DFT results

Mg3Sb2 (P-3m1); r²SCAN+D4; V/N 25.9 Å³ per atom; vs observed: volume = 26.18 Å³/atom (diffraction)
half-Heusler HfPdSn; revPBE+D3; V/N 20.6 Å³ per atom; vs observed: volume = 20.83 Å³/atom (diffraction)
Heusler Co₂MnGe; vdW-DF2; V/N 12.7 Å³ per atom
Pr₃Ga₃Ge₂O₁₀S₃ (P6̄2c, hexagonal); optB86b-vdW; V/N 15.6 Å³ per atom
fluorapatite (Ca₅(PO₄)₃F); PBEsol, at 300 K with vibrations, on the crystal relaxed again in that; V/N 12.5 Å³ per atom; vs observed: volume = 12.52 Å³/atom (diffraction)
BaFeF4 (Cmc21); r²SCAN+D3; V/N 14.9 Å³ per atom; vs observed: volume = 15.33 Å³/atom (diffraction)
CaB4O7 (P21/c); optB86b-vdW; V/N 9.9 Å³ per atom
β-NaFeO2-type LiGaSe₂; hybrid DFT (HSE06); V/N 23.5 Å³ per atom; vs observed: volume = 22.98 Å³/atom (diffraction)
MnP-type PdGe (Pnma, orthorhombic); PET-OMat (a learned potential that was trained on PBE), at its own relaxed structure and not DFT's; V/N 16.6 Å³ per atom; vs observed: volume = 15.75 Å³/atom (diffraction)
InNbO4 (P2/c); hybrid DFT (HSE06); V/N 12.0 Å³ per atom; vs observed: volume = 11.96 Å³/atom (diffraction)
rutile-type CoF₂; r²SCANh; V/N 11.5 Å³ per atom; vs observed: volume = 11.68 Å³/atom (diffraction)
sulvanite Cu3NbS4 (P-43m); hybrid DFT (HSE06); V/N 21.6 Å³ per atom; vs observed: volume = 20.80 Å³/atom (294 K, diffraction)
sapphire (Al₂O₃); AM05; V/N 8.6 Å³ per atom; vs observed: volume = 8.49 Å³/atom (298 K, diffraction)
Na₂CdGe₂S₆ (Cc, monoclinic); HSE06+D3; V/N 22.9 Å³ per atom; vs observed: volume = 23.99 Å³/atom (296 K, diffraction)
TaFe₂ (P6₃/mmc, hexagonal); revPBE+D3; V/N 12.4 Å³ per atom
SrGa₂O₄ (P2₁/c, monoclinic); r²SCAN+rVV10; V/N 14.2 Å³ per atom; vs observed: volume = 14.42 Å³/atom (diffraction)
h-TbInO₃; revPBE+D3; V/N 14.3 Å³ per atom; vs observed: volume = 14.14 Å³/atom (273 K, diffraction)
cryolite-type K₃YF₆ (P2₁/c, monoclinic); BLYP; V/N 20.0 Å³ per atom
SbSeI (Pnma); SCAN; V/N 33.3 Å³ per atom; vs observed: volume = 31.15 Å³/atom (diffraction)
tetragonal Fe₂B (I4/mcm, tetragonal); r²SCAN+rVV10; V/N 9.1 Å³ per atom; vs observed: volume = 9.24 Å³/atom (diffraction)
vacancy-ordered double perovskite Cs2SnBr6 (Fm-3m); PBE+D3; V/N 36.0 Å³ per atom
rock-salt CoO (Fm-3m); r²SCAN+rVV10; V/N 9.4 Å³ per atom; vs observed: volume = 9.68 Å³/atom (diffraction)
LaOs₄Sb₁₂ (Im3̄, cubic); vdW-DF-cx; V/N 23.9 Å³ per atom
Tl₂Cu₂SnS₄ (Ibam, orthorhombic); MS2; V/N 22.6 Å³ per atom; vs observed: volume = 22.58 Å³/atom (175 K, diffraction)